Computed values

At the r²SCAN level, Hf3Ru4Sn (space group Pmmm) shows a N(E_F) including spin-orbit coupling of 0.06 per eV per atom.

According to r²SCAN, Mg8Ir2In (space group Cm) has a plasma frequency of 4.00 eV, a r.m.s. Fermi speed of 5.81 ×10⁵ m/s, a product of resistivity and mean free path of 18.9 ×10⁻¹⁶ Ω m², a min. plasma freq. of 3.59 eV, a largest intraband plasma frequency of 4.40 eV and a product of resistivity and electron mean free path along the most favourable axis of 15.5 ×10⁻¹⁶ Ω m².

According to r²SCAN, ScPd₅Pt₆ (space group Immm, #71) has a volume-normalized absorption cross section of a small nanosphere in water (400–700 nm) of 14 μm²/μm³ and a volume-normalized absorption cross section of a small nanosphere in water (700–1350 nm) of 2.8 μm²/μm³.

According to r2SCAN+rVV10, C12H10BiI3N2 (space group P-1) has an electric field gradient V_zz at Bi of 38.0 ×10²¹ V/m², an EFG asymmetry parameter η at the Bi site of 0.13, a magnitude of e²qQ/h at the Bi site of 388 MHz and a highest nuclear quadrupole resonance frequency of bismuth of 64.6 MHz.

According to r²SCAN, YNi₂As₂ (space group P4/nmm, #129) has a Re(ε) at 633 nm of 2.9 and an imaginary dielectric function ε_2(633 nm) of 16.

According to r²SCAN, CdZn(SCN)₄ (space group I4̄, #82) has a nitrogen 2p occupation number per atom of 3.8, a band center ε_2p − E_VBM of occupied N states of -3.54 eV, a sulfur 3p occupation number per atom of 4.3 and a band center ε_3p − E_VBM of occupied S states of -1.95 eV.

According to r²SCAN, Y6NSe3S2 (space group C2/m) has a heat of formation of -2.07 eV atom⁻¹.

At the r2SCAN+rVV10 level, K₄Na₂SbAs (space group P6̄m2, #187) shows a potassium 3p occupation number per atom of 6.0, a band center ε_3p − E_VBM of occupied K states of -14.75 eV, an antimony 5s occupation number per atom of 1.7, a band center ε_5s − E_VBM of occupied Sb states of -7.51 eV, an antimony 5p occupation number per atom of 4.8 and a band center ε_5p − E_VBM of occupied Sb states of -0.60 eV.

At the r²SCAN level, CaMgSi (space group F4̄3m, #216) shows a ΔE(VB1–VB2) of 0.00 eV.

At the r²SCAN level, Sr4Ag3In (space group Pmm2) shows an orbital-resolved DOS at E_F for Sr 4d (eV⁻¹ per Sr atom) of 0.68, an orbital-resolved DOS at E_F for Ag 4d (eV⁻¹ per Ag atom) of 0.027, an orbital-resolved DOS at E_F for In 5s (eV⁻¹ per In atom) of 0.021 and an orbital-resolved DOS at E_F for In 5p (eV⁻¹ per In atom) of 1.17.

According to r2SCAN+rVV10, Cu₂IBr (space group I4̄2d, #122) has a calculated VBM–CBM gap of 1.29 eV.

According to r²SCAN, CuAg₅ (space group P4/mmm, #123) has a copper 3d occupation number per atom of 9.8, a centroid of the occupied Cu 3d PDOS (E_F = 0) of -2.52 eV, a silver 4d occupation number per atom of 9.9 and a centroid of the occupied Ag 4d PDOS (E_F = 0) of -4.85 eV.

According to r2SCAN+rVV10 shifted to the HSE06 gap, C₃₆H₂₆S₄ (space group P1̄, #2) has a n_∞ of 2.53, an electronic part of the relative permittivity (ε_el) of 6.40, an optical anisotropy Δn in the long-wavelength limit of 1.224, a birefringence Δn at 589 nm of 4.423, a photon energy hν at the 1 per micron onset of direct absorption of 1.33 eV and a calculated offset of the absorption onset above the band gap of 0.00 eV.

According to r2SCAN+rVV10 shifted to the HSE06 gap, Cs₂KCl₃ (space group P3̄m1, #164) has a n_∞ of 1.57, an electronic part of the relative permittivity (ε_el) of 2.48, a n at 589 nm of 1.59, an optical anisotropy Δn in the long-wavelength limit of 0.003, a birefringence Δn at 589 nm of 0.003 and a ν_d of 49.

At the r2SCAN+rVV10 level, TlHgSbS₃ (space group P2₁/m, #11) shows an energy above the convex hull of 66 meV/atom, an E_coh of 2.81 eV atom⁻¹, a density ρ of 6.63 g/cm^3 and a DFT+SOC formation energy of -0.269 eV atom⁻¹.

According to r²SCAN, BaLa5In4 (space group P4/mmm) has a nearest-neighbour La–In distance of 3.35 Å and a shortest Ba–Ba distance of 3.96 Å.

According to r2SCAN+rVV10, KSrBi (space group Pnma, #62) has a conduction-band density-of-states effective mass of 0.16 m₀, an effective density of states at the conduction band edge at 300 K of 1.6e+18 cm⁻³, an energy of the next conduction band above the lowest one of 0.87 eV, an effective mass of a hole (m*_h) of 2.4 m₀, a m_dh* of 5.9 m₀ and a N_v at 300 K of 3.6e+20 cm⁻³.

At the r²SCAN level, Zr₃NiPdPtAl₃ (space group P6̄, #174) shows a G-modulus of 74.0 GPa, a Young's modulus of elasticity of 191 GPa, a negative ratio of transverse to axial strain of 0.29, a density ρ of 7.71 g/cm^3, a modulus of hydrostatic compression of 154 GPa and a universal anisotropy index A^U of 0.53.

According to r2SCAN+rVV10, Cs₂PaNpSe₄ (space group P2/m, #10) has a neptunium 5f occupation number per atom of 4.2, a centroid of the occupied Np 5f PDOS (E_F = 0) of -1.36 eV, a selenium 4p occupation number per atom of 4.7 and a centroid of the occupied Se 4p PDOS (E_F = 0) of -3.71 eV.

In the lab, Cs2SnI5Br (alloy, Fm-3m) shows a band gap of 1.38 eV (film, optical absorption edge). According to HSE06, Cs₂SnI₅Br (space group I4mm, #107) has a calculated VBM–CBM gap of 0.88 eV.

According to r²SCAN, Na₂CuP₂O₇ (space group P2₁/c, #14) has a nearest-neighbour P–O distance of 1.49 Å, a nearest-neighbour Cu–O distance of 1.94 Å and a nearest-neighbour Na–O distance of 2.25 Å.

At the r²SCAN level, CsNa₃Li₁₂Ge₄O₁₆ (space group I4/m, #87) shows a ⟨V_Bader⟩(Cs) of 28.6 Å3, a ⟨V_Bader⟩(Na) of 8.7 Å3, a ⟨V_Bader⟩(Li) of 3.1 Å3, a ⟨V_Bader⟩(Ge) of 8.1 Å3 and a ⟨V_Bader⟩(O) of 17.4 Å3.

At the r2SCAN+rVV10 shifted to the HSE06 gap level, Ti(SO₄)₂ (space group C2/m, #12) shows a n_∞ of 1.82, an electronic part of the relative permittivity (ε_el) of 3.32, a n at 589 nm of 1.87, an optical anisotropy Δn in the long-wavelength limit of 0.313, a birefringence Δn at 589 nm of 0.353 and a ν_d of 22.

At the r2SCAN + spin-orbit coupling level, AgSn2TeS3 (space group R-3m) shows a r²SCAN energy gap with spin-orbit interaction of 0.15 eV.